First-principles data

Crystal & Space group & Case & lab value & Functional & Volume [Å³ per atom] \\
\hline
Mg$_{2}$HgZnTe$_{3}$Se & No. 6 & - & - & DFT-PBEsol & 30.5 \\
Sn$_{2}$GeSi & No. 25 & under 2 GPa pressure & - & DFT-PBEsol & 26.8 \\
AuAgBaF6 & C2 & - & - & DFT (LDA) & 15.8 \\
CaGeO3 perovskite & Pnma & -0.75% biaxial strain in the (100) plane & unstrained CaGeO3 (Pnma): volume 10.32 Å³/atom (diffraction) & DFT-PBEsol & 10.3 \\
YHCl2 & P63/mmc & - & - & DFT (LDA) & 18.3 \\
cubic perovskite BaMoO3 & Pm-3m & - & - & HSE12s & 12.8 \\
Cs$_{3}$KAuI$_{2}$Cl & No. 6 & - & - & r2SCAN+D4 & 47.9 \\
ScSF & P4/nmm & - & - & DFT (r2SCAN) & 13.7 \\
Rb3OI & Pm-3m & - & - & DFT-PBEsol & 33.9 \\
CoPdNi$_{4}$ & No. 156 & uniaxial strain ε = -1.2% along [11$\bar{2}$0] & - & DFT (r2SCAN) & 11.4 \\
IrCd$_{2}$ & No. 225 & - & - & MACE-MPA-0 (machine-learned potential) & 22.0 \\
cristobalite-type germanium oxide & No. 92 & - & GeO2 (P42/mnm): volume 9.23 Å³/atom (diffraction) & hybrid DFT (HSE06) & 15.6 \\
CsK2OCl & P4/mbm & - & - & DFT (r2SCAN) & 29.8 \\
trifluorophosphine sulfide & No. 31 & - & - & optPBE-vdW & 18.7 \\
SiGe & P-3m1 & +1.5% biaxial strain in the (0001) plane & - & WC & 21.9 \\
Ba$_{2}$MnZn$_{2}$Sb$_{2}$O$_{2}$ & No. 139 & - & - & PET-OMat-S (machine-learned potential) & 22.3 \\